When GaIn₄Sb₅ (space group R3m) is calculated with HISS (remark: doubtful), the calculated direct band gap is 0.379 eV. Measurements on Ga0.2In0.8Sb (alloy, F-43m) find a band gap of 0.23 eV (polycrystal, 300 K, electrical and optical).

When Ge3Si5 (space group R3m) (+1.6% uniaxial strain along [0001], other dimensions held) is calculated with PBEsol, the calculated direct band gap is 0.735 eV.

When KAlSbH (space group R3m) (+2% biaxial strain in the (0001) plane) is calculated with HSE06, the calculated direct band gap is 2.409 eV.

We ran HSE06 on Zn₂Rb₂OSe₂ (space group C2/m) (+2% uniaxial strain parallel to [100]) and found that its calculated direct band gap is 2.933 eV.

When La2GeMoO8 (space group I-4) is calculated with r²SCAN+SOC, the calculated direct band gap is 2.977 eV.

When Pb3SnTe4 (space group R-3m) is calculated with TASK, the calculated direct band gap is 1.375 eV.

When ZnCd₂MgO₄ (space group Imma) is calculated with HISS+SOC, the calculated direct band gap is 2.863 eV.

When beta-oxalic acid is calculated with QSGW, the calculated direct band gap is 8.378 eV.

When lead(II,IV) oxide (space group Pbam) (+4.5% uniaxial strain parallel to [010]) is calculated with WC, the calculated direct band gap is 1.485 eV.

When Mg₅SeTe₄ (space group I4̄m2) is calculated with HSE06, the calculated direct band gap is 3.080 eV.

We ran HSE06 on delta-TaNO (biaxial ε∥ = +1.5%, (001) plane) and found that its calculated direct band gap is 2.927 eV. When unstrained TaNO (C2/m) is measured, the smallest direct gap is 2.59 eV (powder, optical).

When Zn₂CdBe₂S₅ (space group R3m) (lattice parameters set to Be₂CdZn₂Se₅ values) is calculated with DD-r²SCANH, the calculated direct band gap is 3.401 eV.

When Rb2SiP2 (space group Ibam) (on the lattice of K2SiP2) is calculated with vdW-DF-C09, the calculated direct band gap is 1.772 eV.

When SbRhF₆ (space group R3̄) is calculated with evGW0@PBEsol, the calculated direct band gap is 3.847 eV.

We ran HSE06+D3(BJ) on HfSn2S6 (space group P-31m) and found that its calculated direct band gap is 1.765 eV.

When GeNH₆F (space group R3m) is calculated with rVV10, the calculated direct band gap is 4.568 eV.

When Ag₄HClBr₂ (space group P2/m) is calculated with HSE06, the calculated direct band gap is 1.775 eV.

We ran GW (G0W0@PBEsol) on 3R-indium monoselenide and found that its calculated direct band gap is 1.050 eV. Experiment gives it a smallest direct gap of 1.35 eV (rhombohedral).

We ran HISS on SnGe (space group P6̄m2) and found that its calculated direct band gap is 0.270 eV.

When MgLa2GeO6 (space group R-3) (at 20 GPa) is calculated with PBEsol, the calculated direct band gap is 4.435 eV.

When Li₄IClBr₂ (space group I4̄) is calculated with HLE16, the calculated direct band gap is 6.878 eV.

We ran HSEsol on CdMg₂O₃ (space group C2/c) and found that its calculated direct band gap is 3.273 eV.

When sodium hydrogen sulfide (space group I4/m) is calculated with PBE0, the calculated direct band gap is 4.691 eV.

We ran DD-r²SCANH on alpha-nitrogen (space group Pa3̄) (P = 1.5 GPa) and found that its calculated direct band gap is 13.97 eV. In the lab, N2 (Pa-3) shows an optical gap of 8.5 eV (film, 6 K, VUV absorption).

When Sn₂SeS₃ (space group R3̄m) (biaxial ε∥ = +1.2%, (0001) plane) is calculated with DD-r²SCANH, the calculated direct band gap is 1.851 eV.

We ran LDA (VWN) on RuOsAs₄ (space group P2/m) and found that its calculated direct band gap is 0.741 eV.

When MgZn2O3 (space group I4/mmm) (-0.8% biaxial strain in the (001) plane) is calculated with mBJ, the calculated direct band gap is 4.939 eV. As measured, MgZn2O3 (alloy, P63mc) has a band gap of 3.99 eV (film, optical transmission).

We ran MS0 on Pb₃SnSSe₃ (space group R3m) and found that its calculated direct band gap is 0.258 eV.

When AlGaInAs₃ (space group Cm) is calculated with B1WC, the calculated direct band gap is 1.340 eV.

We ran HSE06 on GaHgBr (space group P3m1) and found that its calculated direct band gap is 2.023 eV.

We ran M11-L on KCsH₂I₄ (space group I422) (lattice parameters set to CsRbH₂I₄ values) and found that its calculated direct band gap is 3.901 eV.

We ran DD-r²SCANH on Al₃InPAs₃ (space group Pmm2) (-3% strain along [010], no Poisson relaxation) and found that its calculated direct band gap is 2.046 eV.